monoclinic rubidium strontium lead bromide Rb2SrPbBr6 (P2_1/c), under uniaxial strain of -1.2% in the [100] direction / DFT (PBE) / cell length a 11.49 Å / b-axis length 8.127 Å / lattice constant c 8.505 Å / D_calc 3.952 g/cm³ / mean distance to the closest neighbouring atom 3.132 Å / shortest Rb nearest-neighbour distance 3.464 Å
cubic CsSnCl3 (Pm-3m) / WC / calculated E_g^dir 0.740 eV; vs measured: band gap 2.83 eV (cubic perovskite, powder, 300 K, UV-visible diffuse reflectance)
trigonal ordered Sn0.2Si0.8C (P3m1), +0.8% (0001) biaxial strain / GFN1-xTB (tight binding) / cell volume per atom 11.8 A^3/atom
orthorhombic gallium tantalum selenide GaTaSe4 (Cmmm), using the CrTaSe4 cell parameters / DFT (PBE) / electronic DOS in a window of about ±0.2 eV centered on the Fermi energy 0.211 states/eV per atom
BAl5As6 (Pmm2) / DFT (PBEsol) / reciprocal of the direction-averaged inverse hole effective mass 0.207 mₑ
orthorhombic vanadium niobium oxide VNbO4 (Cmmm) / DFT (LDA) (remark: doubtful: it includes the strain energy of another functional's geometry) / formation energy from the elements -2.83 eV per atom
wurtz-stannite SnCdLi2S4, +3.6% (001) biaxial strain / DFT (r2SCAN) / calculated E_g^dir 2.140 eV; vs measured: unstrained SnCdLi2S4 (orthorhombic, Pmn21): band gap 3.26 eV
hexagonal ordered W0.5Mo0.5Co3 (P-6m2), under uniaxial strain of -1.5% in the [11-20] direction / DFT (PBE) / average transverse strain 0.392 %
anti-Ruddlesden-Popper Sr4P2O (I4/mmm), +4.5% biaxial strain in the (001) plane / revPBE+D3(BJ) / calculated band-gap energy 1.05 eV
InGaAl2P4 (Pm), -1.5% uniaxial strain along [010] / DFT (r2SCAN) / cell length a 6.477 Å / b-axis length 3.865 Å / lattice constant c 13.70 Å / D_calc 3.509 g/cm³ / mean distance to the closest neighbouring atom 2.379 Å / shortest P nearest-neighbour distance 2.351 Å
monoclinic ordered La4N2Te1.5Se1.5 (Pm) / revPBE / reciprocal of the direction-averaged inverse hole effective mass 0.837 mₑ
trigonal tantalum niobium vanadium nitride TaNbVN3 (P3m1), at a pressure of 4 GPa / DFT (PBEsol) / cell length a 2.890 Å / lattice constant c 16.07 Å / D_calc 10.48 g/cm³ / mean distance to the closest neighbouring atom 2.130 Å / shortest N nearest-neighbour distance 2.074 Å / largest N–ligand distance in the first coordination shell 2.181 Å
high quartz (SiO2), -1% (0001) biaxial strain / DFT (PBEsol) / strain perpendicular to the (0001) plane 1.188 %
cubic ordered Mg0.5Zn0.5Sc2Se4 (F-43m), -3% (001) biaxial strain, out-of-plane dimension fixed / DFT (LDA) / calculated band-gap energy 0.20 eV
orthorhombic ordered Hf0.25Ti0.75N (Cmmm), +1% (100) biaxial strain / GFN1-xTB (tight binding) / E_strained − E_unstrained 2.918 meV/atom / average in-plane normal stress (+ tensile, − compressive) 4.059 GPa
rhombohedral magnesium iron oxide MgFeO2 (R-3m), -1.6% (0001) biaxial strain / DFT (PBEsol) / cell volume per atom 9.3 A^3/atom
HgPNI2 (Amm2) / HSE06@PBE / calculated E_g^dir 2.103 eV
GaNaSSe, ultrathin sheet / DFT (PBE) / electronic DOS in a window of about ±0.2 eV centered on the Fermi energy 1.301 states/eV per atom
Hf2WMo3N6 (P3m1), -1.6% uniaxial strain along [0001] / r2SCAN+rVV10 / electronic DOS in a window of about ±0.4 eV centered on the Fermi energy 0.390 states/eV per atom
zinc-blende CdTe (F-43m), -0.5% biaxial strain in the (110) plane / DFT (PBE) / softest optical mode frequency at q = 0 (negative if unstable) 136.7 cm⁻¹
hexagonal Co6TiSi2Ge4 (P-6m2) / DFT (LDA) / D_calc 8.065 g/cm³ / mean distance to the closest neighbouring atom 2.368 Å / cell length a 4.880 Å / lattice constant c 7.468 Å / mean distance d_avg of the 20 nearest atoms from the Ti site 2.934 Å
trigonal Al2GaPAs2 (P3m1), +1% (0001) biaxial strain / PBE0@PBE / calculated band-gap energy 2.67 eV
trigonal LiBO2 (P3m1) / SevenNet-l3i5 (machine-learned potential) / formation energy from the elements -2.03 eV per atom; vs measured: LiBO2 (P21/c): formation enthalpy -1032.2 kJ/mol (298.15 K)
trigonal ordered Ga0.5Al0.5BN2 (P3m1), -0.75% (0001) biaxial strain / DFT (PBEsol) / electron effective mass m* 0.74 mₑ
hafnium sulfide HfS2, ultrathin sheet / hybrid DFT (HSE06) / calculated band-gap energy 2.02 eV
ZrPdSi2 (Pmn21) / DFT (PBE) / electronic DOS in a window of about ±0.2 eV centered on the Fermi energy 0.270 states/eV per atom
CdSnTe2 (P4mm) / SevenNet-0 (machine-learned potential) (remark: doubtful: it includes the strain energy of another functional's geometry) / formation energy from the elements -0.18 eV per atom
orthorhombic intermetallic NiCuAl (Imm2) / DFT (PBEsol) (remark: doubtful: it includes the strain energy of another functional's geometry) / formation energy from the elements -0.35 eV per atom
AgAl (Pmmn), -1.2% biaxial strain in the (010) plane / DFT (r2SCAN) / density of states at the Fermi energy 0.224 states/eV per atom
trigonal intermetallic Pt2Al3 (P-3m1), at a pressure of 15 GPa / DFT (r2SCAN) / cell volume per atom 14.8 A^3/atom
rhombohedral vanadium chromium oxide VCr3O6 (R3) / PBE+U / magnetization M 0.10 μB/atom
Sc4In3N7 (R3m) / DFT (r2SCAN) / calculated band-gap energy 1.21 eV